gallium(III) antimonide-I
functional: DFT (PBEsol)
compression modulus: 50 GPa
expt.: bulk modulus 56.1 GPa (4-coordinated)

SnPbSi14 (space group No. 111)
functional: PET-OMat-S (machine-learned potential)
compression modulus: 76 GPa

Ga2AlNAs2 (space group No. 156)
functional: DFT (PBEsol)
compression modulus: 89 GPa

Pt3Zn3Sn2 (space group No. 25)
functional: PET-MAD-S 1.6 (machine-learned potential)
compression modulus: 103 GPa

Ba2AgAuSb2 (space group P-6m2)
functional: MACE-MPA-0 (machine-learned potential)
compression modulus: 39 GPa

alpha-elemental tin
functional: revPBE
compression modulus: 34 GPa
expt.: bulk modulus 43 GPa (diamond cubic (alpha))

PtCu2Ga2 (space group No. 160)
functional: PET-OMat-S (machine-learned potential)
compression modulus: 116 GPa

Cd3PSb (space group Cmme)
functional: PET-OMat-S (machine-learned potential)
compression modulus: 41 GPa

RuNi2Si6 (space group No. 164)
functional: SevenNet-0 (machine-learned potential)
compression modulus: 152 GPa

wurtzite beryllium telluride
functional: r2SCAN meta-GGA
compression modulus: 59 GPa
expt.: BeTe (zinc blende (B3), F-43m): bulk modulus 66.8 GPa (powder, 300 K)

CoCu (space group R-3m)
functional: PET-OMat-S (machine-learned potential)
compression modulus: 169 GPa

Li6NiCl8 (space group No. 225)
functional: DFT (PBE)
compression modulus: 29 GPa

Cd2MoC2 (space group No. 44)
functional: MACE-MPA-0 (machine-learned potential)
compression modulus: 76 GPa

Sc3GaN4 (space group No. 123)
functional: PET-OMat-S (machine-learned potential)
compression modulus: 190 GPa

YScSi2O7 (space group No. 12), C2 order with 67% unlike pairs
functional: MACE-MPA-0 (machine-learned potential)
compression modulus: 140 GPa

zinc(II) chloride (ZnCl2) (space group No. 166)
functional: PBE+D3(BJ)
compression modulus: 26 GPa
expt.: ZnCl2 (distorted CdI2 type): bulk modulus 45 GPa (high-pressure phase)

RuCoSi2 (space group No. 4)
functional: MACE-MPA-0 (machine-learned potential)
compression modulus: 217 GPa

ScPdSb (space group No. 216), on the lattice of ScNiSb
functional: r2SCAN meta-GGA
compression modulus: 189 GPa

Sc5Ga2N7 (space group No. 166)
functional: MACE-MPA-0 (machine-learned potential)
compression modulus: 203 GPa

rocksalt lanthanum monobismuthide, on the lattice of LaSb
functional: MACE-MPA-0 (machine-learned potential)
compression modulus: 54 GPa
expt.: LaBi (rock salt (B1), Fm-3m): bulk modulus 52 GPa (powder, high-pressure synchrotron XRD)

TaNbN (space group No. 129)
functional: SevenNet-0 (machine-learned potential)
compression modulus: 168 GPa

Ba3TaRu2O9 (space group No. 123)
functional: SevenNet-l3i5 (machine-learned potential)
remark: not the ground state
compression modulus: 147 GPa

Ti3Ir3Ge2Si (space group No. 143)
functional: MACE-MPA-0 (machine-learned potential)
remark: doubtful
compression modulus: 195 GPa

In2SeS (space group No. 31)
functional: DFT (PBEsol)
compression modulus: 32 GPa

In4Al2P3N3 (space group Cm)
functional: DFT (PBEsol)
compression modulus: 102 GPa

VRu2TaO8 (space group No. 35)
functional: SevenNet-0 (machine-learned potential)
compression modulus: 208 GPa

Sn5Ge3 (space group No. 215)
functional: DFT-LDA
compression modulus: 52 GPa

MgCdO2 (space group No. 123)
functional: DFT (PBEsol)
compression modulus: 151 GPa

InBGaAl2As5 (space group R3m)
functional: PET-OMAD-S (machine-learned potential)
compression modulus: 69 GPa

Mg2GeSiN4 (space group No. 7)
functional: PET-OMAD-S (machine-learned potential)
compression modulus: 162 GPa

Ge4Sn (space group No. 119)
functional: PET-OMat-S (machine-learned potential)
compression modulus: 51 GPa

ZrHfO4 (space group I-4m2)
functional: r2SCAN+rVV10
compression modulus: 197 GPa